Computed values

Within DFT-PBEsol, triclinic NbBiO4 is found to have a static dielectric constant of 50.0. Measurements on NbBiO4 (Pnna) find a static permittivity of 42.7 (ceramic, microwave, with 0.8 wt% V2O5 sintering aid, sintered 960 C).

Cs2ZnS2 [Ibam] (+3% biaxial strain in the (001) plane) was studied in SevenNet-l3i5 (machine-learned potential), where its volume equals 35.1 Å³/atom.

Within DFT-PBE, rutile GeO2 (under biaxial strain of +2.25% in the (110) plane, other dimensions fixed) is found to have an energy relative to the unstrained cell of 17.35 meV/atom and a mean in-plane stress, positive in tension of 12.09 GPa.

Within DFT (LDA), rhombohedral Ga4NAsSb2 [R3m] is found to have a volume of 22.0 Å³/atom.

Within CHGNet 0.3.0 (machine-learned potential), orthorhombic NiPt2Fe [Cmmm] (biaxially strained by +1% in the (001) plane) is found to have a volume of 13.6 Å³/atom.

Within DFT-PBE, monoclinic Y2La4O9 [C2/m] (remark: doubtful) is found to have a hole mass (harmonic mean over directions) of 1.969 m_e.

normal spinel Ga2MnO4 was studied in optB86b-vdW+U, where its mean electron effective mass equals 0.28 m_e.

rhombohedral Ta2CSi [R-3m] was studied in vdW-DF-cx, where its density of states within about 0.2 eV of the Fermi level equals 0.652 states/eV per atom and its mean Fermi velocity equals 5.238 10⁵ m/s.

hexagonal AlInCO [P63mc] was studied in DFT-r2SCAN (remark: without LO-TO splitting), where its highest zone-center phonon frequency equals 817 cm-1.

Within DFT-PBE, orthorhombic Ag5PS4Cl2 [Amm2] (under biaxial strain of +1.6% in the (010) plane, other dimensions fixed) is found to have a mean electron effective mass of 0.24 m_e.

Within DFT-r2SCAN, orthorhombic ordered Ta0.5Nb0.5Bi [Imm2] is found to have a shear modulus (Hill average) of 47.86 GPa, a Young's modulus (Hill average) of 126.7 GPa, a Poisson's ratio (Hill average) of 0.324, a longitudinal speed of sound in a polycrystal of 3.837 km/s, a transverse speed of sound in a polycrystal of 1.959 km/s and an elastic Debye temperature of 229.7 K.

Within GW (G0W0 from PBE), tetragonal PbSrBr4 [P4/nmm] is found to have a theoretical smallest direct gap of 4.101 eV.

Within GFN1-xTB (tight binding), monoclinic ordered WSe1.5S0.5 [Cm] (biaxially strained by -3% in the (100) plane) is found to have a volume of 17.4 Å³/atom.

Within DFT-PBE, CuFe2Co2Ni7 [P-4m2] (+3.38% shear strain between [110] and [001]) is found to have a density of states within about 0.4 eV of the Fermi level of 0.961 states/eV per atom, a spin polarisation near the Fermi level of -55.25 % and a largest spin moment on one atom of 2.640 μB.

tetragonal Mg2RbAsSe [I-4m2] (biaxially strained by -1% in the (001) plane) was studied in LDA (VWN), where its theoretical smallest direct gap equals 0.695 eV.

Within DFT (LDA), monoclinic ordered Mg0.5Zn0.5Cl2 [C2/m] (biaxially strained by +3.6% in the (100) plane) is found to have a theoretical smallest direct gap of 3.720 eV.

antiperovskite MgCCo3 [Pm-3m] was studied in MACE-MPA-0 (machine-learned potential), where its volume equals 10.7 Å³/atom.

B2 RuAl (at the lattice parameters of TiRu) was studied in r2SCAN+SOC, where its bulk modulus equals 150 GPa. When unstrained RuAl (Pm-3m) is measured, the bulk modulus is 208 GPa (polycrystal, experimental column of Table 8).

rhombohedral SnPbI4 [R-3m] was studied in rev-vdW-DF2, where its theoretical band gap equals 1.86 eV.

Within DFT (LDA), trigonal CoI2 [P-3m1] is found to have a density of states within about 0.2 eV of the Fermi level of 0.903 states/eV per atom, a mean Fermi velocity of 2.312 10⁵ m/s, a spin polarisation near the Fermi level of 88.09 %, a largest spin moment on one atom of 0.849 μB, a shear modulus (Hill average) of 23.02 GPa and a Young's modulus (Hill average) of 58.89 GPa.

Within DFT-PBE, trigonal MoZrCN [P3m1] is found to have a lattice constant a of 3.063 Å, a lattice constant c of 5.751 Å, a density of 7.577 g/cm³, a mean distance to the nearest neighbour of 2.234 Å, a shortest distance from N to its first shell of neighbours of 2.242 Å and a longest distance from N to its first shell of neighbours of 2.319 Å.

trigonal ordered Cd0.5Hg0.5Se [P3m1] was studied in Stillinger-Weber (force field) (remark: without LO-TO splitting), where its highest zone-center phonon frequency equals 249 cm-1.

Within DFT-PBE, rhombohedral BiAg6SbSe6 [R3] (sheared by +4.5% between the [11-20] and [1-100] axes) is found to have a hole mass (harmonic mean over directions) of 0.611 m_e, an energy relative to the unstrained cell of -0.167 meV/atom and a shear stress of 0.233 GPa.

rhombohedral HfTiCN [R3m] was studied in DFT (LDA) (remark: doubtful: it includes the strain energy of another functional's geometry), where its formation energy equals -1.59 eV/atom.